DFT results

[r2SCAN meta-GGA] AlB2-type NbB2 [#191]: bulk modulus = 297 GPa
[DFT (PBEsol)] CsPbBrCl2 perovskite [#123], uniaxial [001] strain of +2.25%: electron effective mass = 0.21 electron masses
[PBE+SOC] Ba2ZrTiO6 [P4/mmm], -1% uniaxial strain along [110]: calculated smallest direct gap = 2.396 eV
[PET-OMAD-S (machine-learned potential)] hexagonal ordered Zr2Al0.5In0.5 [#187]: bulk modulus = 100 GPa
[DFT (PBE)] Ga3Al5N8 [Cm], -1% biaxial strain in the (001) plane: calculated smallest direct gap = 3.430 eV
[r2SCAN meta-GGA] rhombohedral Ge1 Hf1 N1 Zr1 [#160], at the lattice parameters of ZrHfSiN: density of states within about 0.2 eV of the Fermi level = 0.378 states/eV per atom, mean Fermi velocity = 6.483 10⁵ m/s
[DFT (PBE)] 4H-SiC [#186], input structure in space group P63mc: elastic constant C33 = 532.8 GPa, elastic constant C44 = 157.8 GPa, Poisson's ratio (Hill average) = 0.163, Vickers hardness (empirical estimate) = 28.05 GPa, longitudinal speed of sound in a polycrystal = 12.05 km/s, transverse speed of sound in a polycrystal = 7.649 km/s; vs experiment: C33 553 GPa (4H, 300 K), C44 163 GPa (4H, 300 K), Poisson's ratio 0.14 (4H, single crystal, 298 K), Knoop hardness 24.47 GPa (4-layer polytype, ceramic, 300 g load, mixed 4H/6H, powder with 0.22 wt% O), longitudinal speed of sound 13.5 km/s (4H); SiC (phase not stated): transverse speed of sound 7.27 km/s (approximate)
[r2SCAN+rVV10] Ba2ZrPbO6 [Fm-3m], -0.75% biaxial strain in the (111) plane (remark: doubtful): hole mass (harmonic mean over directions) = 1.278 m_e
[DFT-LDA] WFe2B3 [Cmcm]: density of states within about 0.4 eV of the Fermi level = 0.758 states/eV per atom
[DFT (PBEsol)] Sr2TiSnO6 [I4/m], +1.6% uniaxial strain along [100], other dimensions held (remark: without LO-TO splitting): highest zone-center phonon = 770 cm⁻¹
[MACE-MPA-0 (machine-learned potential)] orthorhombic Hf3V2N5 (hafnium vanadium nitride) [#71]: shear modulus (Hill average) = 108.1 GPa, Young's modulus (Hill average) = 279.6 GPa, Poisson's ratio (Hill average) = 0.294, longitudinal speed of sound in a polycrystal = 5.833 km/s, transverse speed of sound in a polycrystal = 3.153 km/s, elastic Debye temperature = 473.9 K
[DFT (PBEsol)] Pb2ZrSnO6 [Pmm2] (remark: doubtful: it includes the strain energy of another functional's geometry): formation energy = -2.01 eV per atom
[r2SCAN meta-GGA] alpha-Fe2O3 [R-3c], no spin: density = 6.221 g/cm³; vs experiment: Fe2O3 (haematite, R-3c): density 5.2 g/cm³
[optB88-vdW] CrSeTe [P3m1], +1.5% shear strain between [0001] and [11-20]: magnetic moment = 0.80 μB per atom
[CHGNet 0.3.0 (machine-learned potential)] Ge: shear modulus (Hill average) = 4.31 GPa, Young's modulus (Hill average) = 12.60 GPa, elastic constant C11 = 61.11 GPa, elastic constant C12 = 49.94 GPa, elastic constant C44 = 3.63 GPa, Poisson's ratio (Hill average) = 0.461; vs experiment: shear modulus 56.46 GPa, Young's modulus 131.6 GPa (isotropic aggregate from single-crystal elastic constants), C11 128.5 GPa (single crystal, 298 K, adiabatic), C12 48 GPa (diamond), C44 66.8 GPa (single crystal, 293 K, high purity), Poisson's ratio 0.28
[PBE+U] LiNiFeF6 [P321]: magnetic moment = 0.33 μB per atom
[r2SCAN meta-GGA] hcp La, relaxed from hcp: density = 6.068 g/cm³, mean distance to the nearest neighbour = 3.727 Å, lattice constant a = 3.823 Å, lattice constant c = 6.006 Å, shortest distance from La to another atom = 3.727 Å; vs experiment: La (α, P63/mmc): density 6.17 g/cm³ (300 K)
[DFT (PBEsol)] ReO3-type AlF3, under biaxial strain of +1% in the (001) plane: volume = 11.9 Å³ per atom; vs experiment: unstrained AlF3 (R-3c): volume 10.92 Å³/atom (diffraction)
[r2SCAN meta-GGA] CaF2-type NiSi2, uniaxial [110] strain of -2.25%: density of states within about 0.2 eV of the Fermi level = 0.277 states/eV per atom, mean Fermi velocity = 6.609 10⁵ m/s
[PBE+D3(BJ)] Al6N3PAs2 [Cm], -4.5% uniaxial strain along [001] (remark: doubtful: the gap is so narrow that the bands may be crossed or inverted): calculated band gap = 0.11 eV
[DFT (PBE)] Br1 F1 Hf2 N2, two-dimensional structure: mean distance to the nearest neighbour = 2.297 Å, height between the outermost atoms = 5.850 Å, lattice constant a = 3.591 Å, mean distance from the F site to its 6 nearest neighbours = 2.544 Å
[PET-OMAD-S (machine-learned potential)] orthorhombic Ta2O5 (tantalum oxide) [#65], uniaxial [010] strain of +2%: volume = 13.9 Å³ per atom; vs experiment: unstrained Ta2O5 (Pmmm): volume 12.73 Å³/atom (diffraction)
[PET-MAD-S 1.6+D3(BJ) (machine-learned potential)] hexagonal InGaO3: volume = 11.4 Å³ per atom; vs experiment: volume 11.42 Å³/atom (diffraction)
[DFT (PBEsol)] monoclinic PtPdNi2Si4 (platinum palladium nickel silicide) [#6]: density of states within about 0.2 eV of the Fermi level = 0.242 states/eV per atom
[DFT (PBEsol)] orthorhombic ordered Zr0.25Ti1.75N [#38]: density of states within about 0.4 eV of the Fermi level = 0.537 states/eV per atom
[GW (G₀W₀@PBE)] rhombohedral ScGa2AlO6 (scandium gallium aluminum oxide) [#146]: calculated smallest direct gap = 5.578 eV
[r2SCAN meta-GGA] LiBaTiNbO6 [F-43m] (remark: doubtful): hole mass (harmonic mean over directions) = 1.446 m_e
[GLLB-SC] vacancy-ordered double perovskite K2SnBr6 [#225], at a pressure of 2 GPa: electron effective mass = 0.30 electron masses
[DFT-LDA] orthorhombic SnSi5 (tin silicide) [#44] (remark: doubtful: the gap is so narrow that the bands may be inverted): electron effective mass = 0.26 electron masses
[r2SCAN meta-GGA] rhombohedral ordered Cd0.5Hg0.5S [#160], under biaxial strain of +1.2% in the (0001) plane: strain normal to the (0001) plane = -1.143 %
[SevenNet-l3i5 (machine-learned potential)] tetragonal MgLu2TiO6 (magnesium lutetium titanium oxide) [#123], at the lattice parameters of MgLa2TiO6 (remark: without LO-TO splitting): highest zone-center phonon = 733 cm⁻¹
[HSE06@PBE] trigonal CaMg2Sb2 (calcium magnesium antimonide) [#164], uniaxial [11-20] strain of +1%: calculated smallest direct gap = 1.903 eV